Experimentally, TlBr (Pm-3m) has a volume of 31.52 Å³/atom (diffraction). At the r²SCAN+rVV10 level, TlBr [P212121, No. 19] shows a volume of 33 Å^3/atom. According to hybrid DFT (HSE06), NbLi2NaO4 [Pmn21, No. 31] has a magnetization M of 0.0 μ_B/atom. At the r²SCAN+U level, VLiO2F2 [P21/m, No. 11] shows a D_calc of 3.24 g/cm³ and an E_compound − E_competing phases of 8 meV/atom. At the DFT-PBE level, Ca2Hf5O12 [P1] shows an E_f of -3.4 eV atom⁻¹.